{"formula": "ZnPt₃Sc₄", "sg": "P4/mmm, tetragonal", "case": "(001) in-plane biaxial strain of +0.8%", "xc": "SG4", "DOS near EF (about ±0.2 eV) [states/eV per atom]": 0.553, "half-trace of the in-plane stress tensor (compression negative) [GPa]": 1.440}
{"formula": "Pt3Te2", "sg": "R32", "xc": "TPSS", "DOS near EF (about ±0.2 eV) [states/eV per atom]": 0.313}
{"formula": "Cu (copper)", "xc": "LDA (VWN)", "DOS near EF (about ±0.2 eV) [states/eV per atom]": 0.296, "average Fermi velocity [10⁵ m/s]": 10.96}
{"formula": "SnInPd₃Ni₃", "sg": "Pm, monoclinic", "case": "(010) in-plane biaxial strain of +2%", "xc": "vdW-DF2", "DOS near EF (about ±0.2 eV) [states/eV per atom]": 0.658}
{"formula": "Ga₂Co₃B₂", "sg": "Cmmm, orthorhombic", "xc": "r2SCAN meta-GGA", "DOS near EF (about ±0.2 eV) [states/eV per atom]": 0.611, "GH [GPa]": 72.14, "Hill-averaged Young's modulus [GPa]": 193.0, "ν (Hill average)": 0.338, "longitudinal sound speed in the polycrystalline material [km/s]": 5.980, "isotropic aggregate VS [km/s]": 2.959}
{"formula": "Ti2Rh", "sg": "I4/mmm", "case": "at 2.5 GPa", "xc": "r2SCAN meta-GGA", "DOS near EF (about ±0.2 eV) [states/eV per atom]": 0.410, "average Fermi velocity [10⁵ m/s]": 4.559}
{"formula": "Ga₄Zn₃Sr₂Si", "sg": "P4̄m2, tetragonal", "xc": "rSCAN", "DOS near EF (about ±0.2 eV) [states/eV per atom]": 0.277}
{"formula": "ZnRu₄Hf₃", "sg": "R3̄m, rhombohedral", "case": "(0001) in-plane biaxial strain of +3%", "xc": "r2SCAN meta-GGA", "DOS near EF (about ±0.2 eV) [states/eV per atom]": 0.433, "elastic strain energy [meV/atom]": 29.56, "half-trace of the in-plane stress tensor (compression negative) [GPa]": 9.593}
{"formula": "Ru2RhNi2Ga5", "sg": "R-3m", "case": "+0.5% uniaxial strain along [0001]", "xc": "DFT (PBEsol)", "DOS near EF (about ±0.2 eV) [states/eV per atom]": 0.421, "elastic strain energy [meV/atom]": 0.186, "longitudinal stress in uniaxial tension (+) or compression (−) [GPa]": 1.123}
{"formula": "LaRu2In2B", "sg": "P4/mmm", "xc": "r2SCAN meta-GGA", "DOS near EF (about ±0.2 eV) [states/eV per atom]": 0.333}
{"formula": "Zn₄Au₂Sc₃", "sg": "C2/m, monoclinic", "xc": "r2SCAN meta-GGA", "DOS near EF (about ±0.2 eV) [states/eV per atom]": 0.490}
{"formula": "PbZn₂Y₂", "sg": "P4/mbm, tetragonal", "xc": "DFT (PBEsol)", "remark": "doubtful", "DOS near EF (about ±0.2 eV) [states/eV per atom]": 0.516}
{"formula": "PtCo₃Y₄", "sg": "P4/mmm, tetragonal", "xc": "HSE06 hybrid DFT", "DOS near EF (about ±0.2 eV) [states/eV per atom]": 0.354, "DOS spin polarization near EF [%]": 23.48, "largest atomic spin magnetic moment [μB]": 1.678}
{"formula": "A15 PdV₃", "case": "shear strain of +3.6% between the [110] and [001] directions", "xc": "vdW-DF2", "DOS near EF (about ±0.2 eV) [states/eV per atom]": 1.624}
{"formula": "GeTe2", "sg": "P63mc", "xc": "rev-vdW-DF2", "DOS near EF (about ±0.2 eV) [states/eV per atom]": 0.625}
{"formula": "Ta₅Sc", "sg": "C2/m, monoclinic", "xc": "r2SCAN meta-GGA", "DOS near EF (about ±0.2 eV) [states/eV per atom]": 1.269, "GH [GPa]": 57.44, "Hill-averaged Young's modulus [GPa]": 153.4, "ν (Hill average)": 0.335, "longitudinal sound speed in the polycrystalline material [km/s]": 4.077, "isotropic aggregate VS [km/s]": 2.030}
{"formula": "Ti₄HfN₅", "sg": "Immm, orthorhombic", "case": "+0.5% [010] uniaxial strain", "xc": "LAK", "DOS near EF (about ±0.2 eV) [states/eV per atom]": 0.398}
{"formula": "Cu₂AgSc₂", "sg": "I4/mmm, tetragonal", "xc": "DFT (PBEsol)", "DOS near EF (about ±0.2 eV) [states/eV per atom]": 0.594}
{"formula": "SnCdTeSe", "sg": "P4/mmm", "xc": "HSE06 hybrid DFT", "DOS near EF (about ±0.2 eV) [states/eV per atom]": 0.130}
{"formula": "CaSb₂RuO₆", "sg": "R3, rhombohedral", "case": "-4.5% [0001] uniaxial strain", "xc": "rVV10", "DOS near EF (about ±0.2 eV) [states/eV per atom]": 0.423, "DOS spin polarization near EF [%]": -92.88, "largest atomic spin magnetic moment [μB]": 1.321}
{"formula": "hexagonal Fe₃Ge", "case": "+1.2% [0001] uniaxial strain", "xc": "DFT (PBEsol)", "DOS near EF (about ±0.2 eV) [states/eV per atom]": 0.706, "DOS spin polarization near EF [%]": -25.73, "largest atomic spin magnetic moment [μB]": 2.090, "elastic strain energy [meV/atom]": 1.427, "longitudinal stress in uniaxial tension (+) or compression (−) [GPa]": 3.520, "experiment": "unstrained Fe3Ge (hexagonal kagome, Mn3Sn type, P63/mmc): ordered moment 2 μB (for Fe)"}
{"formula": "PdAuAg2In6", "sg": "P2", "xc": "DFT (PBEsol)", "remark": "doubtful: the k-mesh, or the interpolation on it, may be too coarse", "DOS near EF (about ±0.2 eV) [states/eV per atom]": 0.347}
{"formula": "InAuCuPd", "sg": "Pmmm, orthorhombic", "xc": "vdW-DF2", "DOS near EF (about ±0.2 eV) [states/eV per atom]": 0.445, "average Fermi velocity [10⁵ m/s]": 7.002}
{"formula": "MoHfSnS₆", "sg": "P3m1, trigonal", "xc": "rev-vdW-DF2", "DOS near EF (about ±0.2 eV) [states/eV per atom]": 0.216}